Calculated properties

- CdZn2Te3 (P6_3mc): MACE-MPA-0 (machine-learned potential) (remark: without LO-TO splitting) highest-frequency Γ mode without LO–TO splitting 177 cm⁻¹
- Ni4AgCuSn2 (P4/mmm), +0.75% [100]/[001] shear strain: PET-OMAD-S (machine-learned potential) strain energy 0.224 meV/atom, σ_shear 0.700 GPa
- NiAs-type CoAs: PW91 cell volume per atom 14.0 A^3/atom; vs measured: CoAs (Cmcm): volume 13.43 Å³/atom (diffraction)
- ordered Ga0.5Al0.5As0.5P0.5 (Pm): GGA-PBEsol cell volume per atom 21.5 A^3/atom
- In5AlN6 (P31m): WC (remark: doubtful: the gap is so narrow that the bands may be inverted) mh* (harmonic average over directions) 0.143 m0
- InBN2 (R3m): GGA-PBEsol conduction-band effective mass 0.15 m0
- NaYIr5Ag5 (Cmm2), 6 GPa: GGA-PBEsol distance from sodium to the furthest atom in its first coordination sphere 2.946 angstrom, ΔV/V -4.158 %
- PbV2O6 (C2/m), +1% biaxial strain in the (001) plane: rev-vdW-DF2 distance from vanadium to the furthest atom in its first coordination sphere 1.694 angstrom, strain component in the direction normal to (001) -0.258 %
- Ba2OsGaO6 (Fm-3m): LAK (remark: not the ground state; doubtful: a missing or small moment may come from starting with too little spin, or none) largest local magnetic moment (spin contribution) 0.000 μB
- chalcopyrite InGaP2 (I-42d), -1.5% biaxial strain in the (001) plane: GFN1-xTB (tight binding) cell volume per atom 23.7 A^3/atom
- YSc3Al2N6 (C2), (001) plane strained biaxially by -1%: r²SCAN calculated minimum direct band gap 1.747 eV
- ordered Zn0.5Hg0.5Se (P4/mmm), 1.5 GPa: LAK N(E) within ~0.2 eV of EF 0.298 states/eV per atom, average Fermi velocity 6.103 10⁵ m/s